Calculated properties

* Li3P (Fm-3m), (110) surface: G₀W₀@r2SCAN, with the vacuum from r2SCAN G₀W₀ ionisation potential (IP) 4.94 eV, electron affinity from one-shot GW 2.23 eV
* SrCd2 (Imma, no. 74): r²SCAN V/N 29 Å^3/atom [measured: volume 28.46 Å³/atom (diffraction)]
* IO3 (R-3, no. 148): diffusion Monte Carlo on cohesion (with LDA's fixed nodes, against r2SCAN+rVV10) DMC correction to the cohesive energy -0.50 eV atom⁻¹
* KTl2GaF6 (R-3): r2SCAN+rVV10 V/N 17 Å^3/atom
* HgFe2S4 (P-42m): r²SCAN V/N 22 Å^3/atom
* PdPt2I6 (P-1, no. 2): r2SCAN+rVV10 heat of formation -0.2 eV atom⁻¹
* KLaCu2Sb2 (P-3m1, no. 164): LDA V/N 25 Å^3/atom
* Li5VF8 (Cmmm): r2SCAN+U calculated min. direct gap 1.88 eV
* V2CoB6 (P6/mmm, no. 191): r²SCAN heat of formation -0.5 eV atom⁻¹
* Cs5GdO4 (Cm, no. 8): PBE heat of formation -1.6 eV atom⁻¹
* Ba2CdO2S (R3m, no. 160): r²SCAN total magnetic moment per atom 0.0 μB per atom
* Li2EuGeS4 (I-42m, no. 121): r²SCAN heat of formation -1.4 eV atom⁻¹
* NaSrP (P-62m): r²SCAN V/N 25 Å^3/atom
* Cs2Cd3Te4 (P42/mcm, no. 132): r2SCAN+rVV10 heat of formation -0.9 eV atom⁻¹
* LiMn2CuAs2 (P4/nmm): r²SCAN density ρ 5.65 g/cc, atomization energy per atom 3.37 eV atom⁻¹, electronic density of states at the Fermi level N(E_F) 0.19 per eV per atom
* Co3Fe2TiO8 (R-3m): r²SCAN V/N 10 Å^3/atom